Calculated properties

r²SCAN predicts that NiCoCaSi$_2$ (100) in I$\bar{4}$m2 (5.8 Å film) has a near-Fermi-level density of states (DOS, window half-width ≈ 0.2 eV) of 0.573 states/eV per atom.
GGA-PBEsol predicts that the $\mathrm{Mg_{P}}$ defect in silver tetrathiophosphate (Ag$_3$PS$_4$) in Pmn2$_1$ (1 in 4) has an energy of substitution of 0.74 eV.
HSE gives CsRbCd2Sb2 in C2/m a theoretical electronic band gap of 0.78 eV.
HISS gives the neutral $\mathrm{V_{Nb}}$ defect in NbBi$_3$O$_7$ in C222$_1$ (44-atom cell) a theoretical maximum gap around the Fermi energy of 1.502 eV, a theoretical gap between the highest occupied and lowest unoccupied levels of 0.000 eV, a net magnetic moment of the simulation cell (spin only) of 1 μB and a largest on-site spin moment of 0.219 μB.
mBEEF predicts that In$_3$Zr$_5$ in Cmmm has a near-Fermi-level density of states (DOS, window half-width ≈ 0.4 eV) of 0.922 states/eV per atom.
r2SCAN+D3(BJ) gives a 2D sheet of arsenic dioxide (AsO$_2$) in Pnma (1 layer) a valence band maximum below the vacuum level of 9.02 eV.
r²SCAN gives Ti$_2$V$_2$O$_7$ (010) in C2/m (8.6 Å film) a net magnetization of 0.36 Bohr magnetons per atom.
r²SCAN predicts that Zn$_2$Fe (110) in I4/mmm (7.3 Å film) has a net magnetization of 0.87 Bohr magnetons per atom.
GGA-PBEsol gives the $\mathrm{Ba_{La}}$ defect in Co$_2$RuLa in R3m (1 in 8) an energy of substitution of 1.34 eV.
HSE03 gives tantalum digermanide (TaGe$_2$) in P3$_2$12 a near-Fermi-level density of states (DOS, window half-width ≈ 0.4 eV) of 0.280 states/eV per atom.
LDA predicts that Li2CaHfF8 in I-4 has a theoretical maximum gap around the Fermi energy of 6.909 eV and a theoretical gap between the highest occupied and lowest unoccupied levels of 6.909 eV.
r2SCAN+D3(BJ) predicts that substitutional vanadium on the W site (site 1 of 2) in tricalcium tungstate (Ca$_3$WO$_6$) in R$\bar{3}$ (1 in 4) has a theoretical maximum gap around the Fermi energy of 2.650 eV and a theoretical gap between the highest occupied and lowest unoccupied levels of 0.000 eV. Experiment gives undoped Ca3WO6 (P21/c) a band gap of 3.6 eV (powder, diffuse reflectance).
r²SCAN gives CdZn$_2$BeSeTe$_3$ in Cm a direction-averaged hole mass m$_h$ (harmonic mean) of 0.345 m_0, a shear modulus (VRH average) of 23.63 GPa, a Young's modulus (Voigt–Reuss–Hill average) of 61.33 GPa, an excess enthalpy over a mechanical mixture of Cm BeZn$_3$SeTe$_3$ and Cm BeCd$_3$SeTe$_3$ of 12.08 meV per atom, a Poisson's ratio (Hill) of 0.298 and a longitudinal wave speed c$_L$ in a polycrystal of 3.870 km/s.
MACE-MPA-0 (machine-learned potential) predicts that Ru substituting for Pt (11-fold site) in Pt2Ge in P31m (1 in 18) has an energy of substitution of 0.66 eV.
HSE12s gives the (100) surface of CaRuIrSi2 in I-4m2 (8.2 Å film) a theoretical electronic band gap of 0.00 eV.
GGA-PBEsol gives Sb substituting for As (4-fold site) in BaCo6As4 in I4/mmm (1 in 16) (remark: doubtful: it relaxed to a cell whose proportions differ from the given one's by over 8%) a near-Fermi-level density of states (DOS, window half-width ≈ 0.4 eV) of 0.707 states/eV per atom.
GGA-PBEsol gives AuGa$_3$Y$_4$ in Cm a volume per atom of 23.2 A^3/atom.
r2SCAN+D3(BJ) predicts that Ra$_2$GeO$_4$ (100) in I4/mmm (10.1 Å film) has a surface energy γ of 1.09 J/m2.
r²SCAN gives the (010) surface of Pb6Se5 in C2/m (12.6 Å film) an average nearest-neighbor distance of 2.884 Å, a distance between the top and bottom atomic planes of the slab of 10.84 Å and a minimum distance between any two atoms of 2.860 Å.
r2SCAN+SOC gives AuNiBaP (101) in P4/nmm (7.3 Å film) (remark: doubtful) a near-Fermi-level density of states (DOS, window half-width ≈ 0.2 eV) of 0.683 states/eV per atom.
GGA-PBEsol predicts that PdAsS (001) in P2$_1$3 (8.9 Å film) has a theoretical electronic band gap of 0.00 eV.
GGA-PBEsol gives a neutral V vacancy in AgTlVF6 in F-43m (36-atom cell) a near-Fermi-level density of states (DOS, window half-width ≈ 0.4 eV) of 0.531 states/eV per atom, a spin polarisation in the vicinity of the Fermi level of -10.33 %, a net magnetic moment of the simulation cell (spin only) of 0.999 μB and a largest on-site spin moment of 0.188 μB.
r²SCAN predicts that Ag$_2$Cu$_2$Rh$_3$ in Cmcm has a volume per atom of 14.2 A^3/atom.
PET-OMat-S (machine-learned potential) predicts that VHf$_3$ in Fm$\bar{3}$m (remark: doubtful: the cell and its end members may not have kept one structure) has a ΔH$_{mix}$ from the Im$\bar{3}$m end members V and Hf of 87.58 meV per atom.